Q: What does DFT (PBEsol) give for monoclinic Al₈C₃Sn₃ in C2/m (at 2.5 GPa)?
A: The cell volume per atom is 16.8 Å^3/atom.

Task: estimate the SevenNet-0 (machine-learned potential) result for Co2Pt2PdNi in C2/m (at 3 GPa).
Answer: cell volume per atom 13.3 Å^3/atom

Task: estimate the DFT (PBE) result for MnP-type WP in Pnma (+0.5% uniaxial strain along [100]).
Answer: cell volume per atom 14.7 Å^3/atom
In experiments on unstrained WP (Pnma), the volume is 14.39 Å³/atom (diffraction).

Task: estimate the MACE-MPA-0 (machine-learned potential) result for MoPd2NiGe2 in P-4m2 (-0.8% biaxial strain in the (100) plane).
Answer: cell volume per atom 15.0 Å^3/atom